With r2SCAN meta-GGA, we obtain for PbIn₄Te₇ [P3̄m1, no. 164] a computed electronic band gap of 0.00 eV.

With CHGNet 0.3.0 (machine-learned potential), we obtain for YbAu2In [Fm-3m] a mean atomic volume of 21.4 A^3/atom. When it is measured, the volume is 20.18 Å³/atom (diffraction).